In4SbPBi2 in I-4 by DFT-LDA => volume 33 Å³ per atom
GaBiSe2 in C2/m by r2SCAN meta-GGA => volume 26 Å³ per atom
Ca2SrO3 in P-3m1, trigonal, at 4 GPa by rigid-ion Morse (force field) => volume 14 Å³ per atom
BiAlRbH in P3m1, trigonal by HSE06 hybrid DFT => volume 28 Å³ per atom
Ca3Te2Se in Immm, orthorhombic by r2SCAN meta-GGA => volume 30 Å³ per atom
RuMo2 in I4/mmm, tetragonal by r2SCAN meta-GGA => volume 15 Å³ per atom
SiGe in P3m1 by GFN1-xTB (tight binding) => volume 23 Å³ per atom
Ru2PtNi in Pmm2 by r2SCAN meta-GGA => volume 13 Å³ per atom
Ni8Nb in I4/mmm, tetragonal by MACE-MPA-0 (machine-learned potential) => volume 12 Å³ per atom
Al2ZnW in I-4m2, tetragonal, at 15 GPa by MS2 => volume 13 Å³ per atom
Sr2CaTe3 in P-3m1 by SOGGA => volume 34 Å³ per atom
SnMnSr2O6 in I4/m, tetragonal, -1.2% biaxial strain in the (001) plane by r2SCAN meta-GGA => volume 12 Å³ per atom
black phosphorus by rVV10 => volume 20 Å³ per atom [experiment: volume = 19.03 Å³/atom (293 K, diffraction)]
CuSrSi in P63/mmc, hexagonal by DFT (PBEsol) => volume 22 Å³ per atom
PbSiS2Se2 in C2 by r2SCAN meta-GGA => volume 29 Å³ per atom
Ba2CdO3 in P-3m1 by DFT-LDA => volume 17 Å³ per atom
ordered Mg0.75Cd1.25C in P-43m, cubic by r2SCAN meta-GGA => volume 15 Å³ per atom
Nb6C3N2 in C2/m, monoclinic by PET-OMAD-S (machine-learned potential) => volume 12 Å³ per atom
white tin (tin), +1.6% biaxial strain in the (100) plane by LAK => volume 31 Å³ per atom [experiment: unstrained Sn (I41/amd): volume = 27.06 Å³/atom (298 K, diffraction)]
ordered ZnS0.25Se0.75 in P3m1, trigonal, -1.5% biaxial strain in the (0001) plane by DFT (PBEsol) => volume 21 Å³ per atom
Al4AsBi3 in Pmm2, orthorhombic by HISS => volume 29 Å³ per atom
AuIrTi4 in P4/mmm, tetragonal by DFT-LDA => volume 15 Å³ per atom
AlZn2MgCa in I-4m2, tetragonal, -1.5% biaxial strain in the (001) plane by r2SCAN meta-GGA => volume 20 Å³ per atom
ordered AlAs0.2Sb0.8 in R3m, rhombohedral by DFT (PBEsol) => volume 28 Å³ per atom